DFT results

copper gallium ditelluride in Fdd2, orthorhombic was studied in DFT-r2SCAN, where its volume equals 27 Å³/atom.
ZrTi3Co2Ni2Ge4 in Pm was studied in HISS, where its volume equals 14 Å³/atom.
Within PET-OMAD-S (machine-learned potential), TiTa2Nb2 in C2/m is found to have a volume of 17 Å³/atom.
CdZnHg6Te8 in P1, triclinic was studied in PET-MAD-S 1.6+D3(BJ) (machine-learned potential), where its volume equals 34 Å³/atom.
Within DFT-PBEsol, AlGaIr2Zr2 in Amm2, orthorhombic (remark: doubtful: it relaxed to a cell whose proportions differ from the given one's by over 8%) is found to have a volume of 16 Å³/atom.
SrIrZn2 in R-3m was studied in DFT-PBEsol, where its volume equals 21 Å³/atom.
HgCd5Se6 in P31m, trigonal was studied in Stillinger-Weber (force field), where its volume equals 28 Å³/atom.
Within DFT-PBEsol, MgAg2TiSe4 in I-4 is found to have a volume of 25 Å³/atom.
Hg2MgS3 in Cm, monoclinic was studied in B3PW91, where its volume equals 25 Å³/atom.
Within DFT-PBEsol, Cr2Mn3RbS8 in C2/m, monoclinic is found to have a volume of 17 Å³/atom.
Mg2Cd2Zn4Te3Se5 in Pm was studied in DFT-HSE06, where its volume equals 28 Å³/atom.
Within DFT-PBEsol, TaNb3N4O4 in Cm is found to have a volume of 13 Å³/atom.
Within r²SCAN+D3(BJ), MoWSSe3 in Pm, monoclinic is found to have a volume of 20 Å³/atom.
Within HSEsol, CdNa2SiSe3S in Cm, monoclinic is found to have a volume of 23 Å³/atom.
Within DFT-r2SCAN, InZrTe in I4/mmm, tetragonal is found to have a volume of 24 Å³/atom.
GaAgV2 in P2_1/m, monoclinic was studied in HSE12s, where its volume equals 15 Å³/atom.
Within rev-vdW-DF2, Sb4As2TeS3 in Cm, monoclinic is found to have a volume of 26 Å³/atom.
NiPtCoFe3 in Amm2, orthorhombic was studied in DFT-PBEsol, where its volume equals 12 Å³/atom.
CuAg8 in C2/m, monoclinic was studied in DFT-r2SCAN, where its volume equals 17 Å³/atom.
Within PET-MAD-S 1.6 (machine-learned potential), calcium fluorotitanate in Fm-3m, cubic is found to have a volume of 17 Å³/atom. As measured, CaTiF6 (R-3m) has a volume of 16.99 Å³/atom (diffraction).
CsK2NaAu2As2 in Pm was studied in SevenNet-l3i5 (machine-learned potential) (remark: doubtful: it relaxed to a cell whose proportions differ from the given one's by over 8%), where its volume equals 32 Å³/atom.
Within DFT-HSE06, MgZn3Se2Te2 in Pmm2 is found to have a volume of 27 Å³/atom.
ordered RhAl0.5Ga0.5 in P2_1, monoclinic was studied in DFT-r2SCAN, where its volume equals 14 Å³/atom.
Within DFT-r2SCAN, Sc3Mo4 in I4/mmm is found to have a volume of 19 Å³/atom.
Within DFT-PBEsol, NiGeO3 in R-3, rhombohedral is found to have a volume of 10 Å³/atom.
Within DFT-r2SCAN, SnInO2 in C2/m, monoclinic is found to have a volume of 16 Å³/atom.
AuCaBaO2Cl in P2/m, monoclinic was studied in r²SCAN+D3(BJ), where its volume equals 22 Å³/atom.
ZnKP in P-6m2, hexagonal was studied in r²SCAN+rVV10, where its volume equals 24 Å³/atom. When ZnKP (P63/mmc) is measured, the volume is 24.48 Å³/atom (diffraction).
TaTi3Pt2Al6 in P3m1 was studied in DFT-r2SCAN, where its volume equals 16 Å³/atom.
Within DFT-PBEsol, WTa2HfC4 in Cm, monoclinic is found to have a volume of 11 Å³/atom.
Within PET-OMAD-S (machine-learned potential), Y2HfN3 in I4/mmm is found to have a volume of 13 Å³/atom.
Within DFT-PBEsol, TlGd2 in P6_3/mmc, hexagonal is found to have a volume of 28 Å³/atom. Experimentally, it has a volume of 28.34 Å³/atom (diffraction).